[GGA-PBEsol] BaSrMo2O6 (P4/mmm, tetragonal), -3.6% equibiaxial strain in (001): calculated energy band gap = 0.0 eV
[HSE06@PBE] W2Se3S (Cm, monoclinic), +1.6% equibiaxial strain in (001): calculated energy band gap = 1.3 eV
[HSE06@PBE] boron nitride (BN) (P-6m2, hexagonal), +1% equibiaxial strain in (0001): calculated energy band gap = 5.6 eV [lab value: unstrained BN (P-6m2): optical gap 6.04 eV (deep-UV cryogenic micro-photoluminescence of the exciton)]
[GLLB-SC] Ti2Pt2GeSi (R3m): calculated energy band gap = 1.5 eV
[GGA-PBEsol] PrPt4In (F-43m, cubic), +0.5% equibiaxial strain in (001): calculated energy band gap = 0.0 eV
[LDA] CoNiSi4 (R-3m, rhombohedral), +2% equibiaxial strain in (0001): calculated energy band gap = 0.0 eV
[HSE] ZrSnS4, 2D sheet: calculated energy band gap = 1.2 eV
[GGA-PBE] SnHfO4 (Cmmm, orthorhombic): calculated energy band gap = 2.2 eV
[LAK] nickel(II) oxide (NiO) (R-3m, rhombohedral): calculated energy band gap = 2.7 eV [lab value: band gap 4.0 eV (powder, O K-edge x-ray emission and absorption)]
[LDA] Hf3Si3N8 (R3, rhombohedral), uniaxial [1-100] strain of +1% (remark: doubtful: the k-points may have missed a band edge, or a crossing of bands): calculated energy band gap = 2.6 eV
[HSE06@PBE] MgZnNBr (R3m, rhombohedral), under 1 GPa: calculated energy band gap = 2.5 eV
[r²SCAN] barium antimonate (BaSb2O6) (P-31m, trigonal), +1.2% equibiaxial strain in (0001): calculated energy band gap = 3.5 eV
[GGA-PBEsol] In2PbGeI2, 2D sheet: calculated energy band gap = 0.0 eV
[LAK] In3AlO6 (R3, rhombohedral), +1.6% equibiaxial strain in (0001): calculated energy band gap = 2.7 eV
[HSE03] Cd3Mg4O7 (Imm2, orthorhombic): calculated energy band gap = 2.4 eV
[GGA-PBEsol] Ba2PbWO6 (I4/m, tetragonal): calculated energy band gap = 2.0 eV
[GLLB-SC] sodium yttrium fluoride (NaYF4) (R-3m, rhombohedral): calculated energy band gap = 12.6 eV
[GGA-PBE] Sc4InN5 (Immm, orthorhombic), -0.8% equibiaxial strain in (010): calculated energy band gap = 0.6 eV
[GGA-PBEsol] MgCdZn2S4 (P3m1, trigonal), uniaxial [0001] strain of -1.5%: calculated energy band gap = 1.7 eV
[GGA-PBEsol] AlBNP (P3m1): calculated energy band gap = 1.1 eV
[TPSS] Al2NP (R3m), -3% uniaxial strain along [1-100], other dimensions held: calculated energy band gap = 0.0 eV
[GGA-PBEsol] Pt2Cu3 (R-3m, rhombohedral), +1% equibiaxial strain in (11-20): calculated energy band gap = 0.0 eV
[HSE06@PBE] Na3TaNb2O9 (P-3m1), +1% biaxial strain in the (0001) plane: calculated energy band gap = 3.6 eV
[PBE+D3(BJ)] In2Te3 (Imm2) (remark: doubtful: the gap is so narrow that the bands may be crossed or inverted): calculated energy band gap = 0.0 eV [lab value: In2Te3 (F-43m): band gap 1.03 eV (polycrystal, spectroscopic ellipsometry)]